DFT results

Measurements on Ta2O5 (phase not stated) find a band gap of 4.1 eV (approximate value). With hybrid DFT (HSE06), we obtain for Ta2O5 (tantalum oxide) (space group Cmmm, orthorhombic) a theoretical maximum bandgap in the neighbourhood of the Fermi energy of 3.651 eV and a theoretical gap between the highest occupied and lowest unoccupied levels of 3.651 eV. With hybrid DFT (HSE06), we obtain for MnHfF6 (manganese hafnium fluoride) (space group R-3, rhombohedral) a theoretical maximum bandgap in the neighbourhood of the Fermi energy of 5.934 eV, a theoretical gap between the highest occupied and lowest unoccupied levels of 5.934 eV and a maximum local spin moment of 4.492 μ_B. Calculations on Al4Sb3P (space group P-43m, cubic) with hybrid DFT (HSE06) yield a theoretical maximum bandgap in the neighbourhood of the Fermi energy of 1.491 eV and a theoretical gap between the highest occupied and lowest unoccupied levels of 1.491 eV. With hybrid DFT (HSE06), we obtain for a F atom occupying an O lattice site (F_O) (site 2 of 4) in monoclinic Ba2CoSi2O7 (1 out of 28) a theoretical maximum bandgap in the neighbourhood of the Fermi energy of 2.289 eV, a theoretical gap between the highest occupied and lowest unoccupied levels of 2.289 eV, a net magnetic moment of the simulation cell (spin only) of 11 μ_B and a maximum local spin moment of 2.626 μ_B. With hybrid DFT (HSE06), we obtain for PbSe2 (lead selenide) (space group I4/mcm, tetragonal) a theoretical maximum bandgap in the neighbourhood of the Fermi energy of 0.269 eV and a theoretical gap between the highest occupied and lowest unoccupied levels of 0.269 eV. Calculations on a neutral Al vacancy (next to 2 As and 2 P) in Ga2AlP2As (space group Pmm2) (24-atom cell) with rMS-RPBEl yield a theoretical maximum bandgap in the neighbourhood of the Fermi energy of 1.199 eV and a theoretical gap between the highest occupied and lowest unoccupied levels of 0.000 eV. Calculations on an As atom occupying a Se lattice site (As_Se) (site 2 of 5) in Cd7ZnSe5Te3 (space group Pm, monoclinic) (1 out of 10) with hybrid DFT (HSE06) (remark: doubtful) yield a theoretical maximum bandgap in the neighbourhood of the Fermi energy of 0.927 eV, a net magnetic moment of the simulation cell (spin only) of 0.000 μ_B and a maximum local spin moment of 0.000 μ_B. With GW (G0W0@r2SCAN), we obtain for HfZrS2Se2 (space group P3m1) a theoretical maximum bandgap in the neighbourhood of the Fermi energy of 1.361 eV and a theoretical gap between the highest occupied and lowest unoccupied levels of 1.361 eV. Calculations on Pb2CdTe3 (lead cadmium telluride) (space group P-3m1, trigonal) with hybrid DFT (HSE06) yield a theoretical maximum bandgap in the neighbourhood of the Fermi energy of 0.530 eV and a theoretical gap between the highest occupied and lowest unoccupied levels of 0.530 eV. Measurements on undoped ScVO4 (I41/amd) find an optical gap of 3.49 eV (77 K, lowest band of the luminescence excitation spectrum). Calculations on a Re atom occupying a vanadium lattice site (Re_V) in scheelite ScVO4 (1 out of 8) with B3LYP yield a theoretical maximum bandgap in the neighbourhood of the Fermi energy of 1.806 eV, a theoretical gap between the highest occupied and lowest unoccupied levels of 1.642 eV, a net magnetic moment of the simulation cell (spin only) of 2 μ_B and a maximum local spin moment of 0.931 μ_B. Calculations on a neutral Sn interstitial in SnZnO2 (space group P-1) (32-atom cell) with DFT (LDA) (remark: doubtful) yield a theoretical maximum bandgap in the neighbourhood of the Fermi energy of 0.353 eV. In experiments on undoped HfS3 (ZrSe3 type, P21/m), the optical gap is 1.95 eV (diffuse reflectance spectroscopy). With HISS, we obtain for a Ti atom occupying a Hf lattice site (Ti_Hf) in HfS3 (hafnium sulfide) (space group P2_1/m, monoclinic) (1 out of 8) a theoretical maximum bandgap in the neighbourhood of the Fermi energy of 2.241 eV and a theoretical gap between the highest occupied and lowest unoccupied levels of 2.241 eV. With hybrid DFT (HSE06), we obtain for a neutral Se monovacancy (V_Se) in KBiSSe (space group R3m, rhombohedral) (simulation box of 28 atoms) a theoretical maximum bandgap in the neighbourhood of the Fermi energy of 1.620 eV and a theoretical gap between the highest occupied and lowest unoccupied levels of 1.620 eV. Calculations on Cd5ZnTe6 (cadmium zinc telluride) (space group I222, orthorhombic) with MN12-SX yield a theoretical maximum bandgap in the neighbourhood of the Fermi energy of 1.159 eV and a theoretical gap between the highest occupied and lowest unoccupied levels of 1.159 eV. Calculations on N substituting for O in CoB2SnO6 (space group R-3) (1 in 18) with DFT (PBEsol) (remark: doubtful) yield a theoretical maximum bandgap in the neighbourhood of the Fermi energy of 0.381 eV. With TASK, we obtain for InSiTe3 (space group P-31m, trigonal) a theoretical maximum bandgap in the neighbourhood of the Fermi energy of 1.043 eV and a theoretical gap between the highest occupied and lowest unoccupied levels of 1.043 eV.